First-principles data

Calculations on BaPb3Mg2F12 (space group Amm2) with SevenNet-0 (machine-learned potential) yield an atomic volume of 15 Å3/atom.

Calculations on MoAl2 (space group Cmcm) with r²SCAN+D3(BJ) yield an atomic volume of 15 Å3/atom.

Calculations on ordered Al1.25Ga0.75GeO5 (space group P1) with DFT (PBEsol) yield an atomic volume of 12 Å3/atom.

With PET-OMat-S (machine-learned potential), we obtain for Ba3MnN3 (space group P63/m) an atomic volume of 24 Å3/atom.

When HgSe (F-43m) is measured, the volume is 28.15 Å³/atom (diffraction). Calculations on HgSe (space group Pmn21) with PET-OMAD-S (machine-learned potential) yield an atomic volume of 26 Å3/atom.

With DFT (r2SCAN), we obtain for Co4Al3Si (space group R3) an atomic volume of 11 Å3/atom.

Calculations on ScCr3W2 (space group Cm) with PET-OMat-S (machine-learned potential) yield an atomic volume of 14 Å3/atom.

With hybrid DFT (HSE06), we obtain for ordered PbHgSe1.75S0.25 (space group P3m1) an atomic volume of 30 Å3/atom.

With DFT (r2SCAN), we obtain for Nb4Pd3PtGe4 (space group Pm) an atomic volume of 16 Å3/atom.

Calculations on ordered Sr0.5Ca0.5O3 (space group C2) with MACE-MPA-0 (machine-learned potential) yield an atomic volume of 14 Å3/atom.

With r²SCAN+SOC, we obtain for ScMo5 (space group Cmmm) an atomic volume of 16 Å3/atom.

Measurements on AlSiP3 (Pnma) find a volume of 17.61 Å³/atom (diffraction). With DFT (PBEsol), we obtain for AlSiP3 (space group Pnma) an atomic volume of 17 Å3/atom.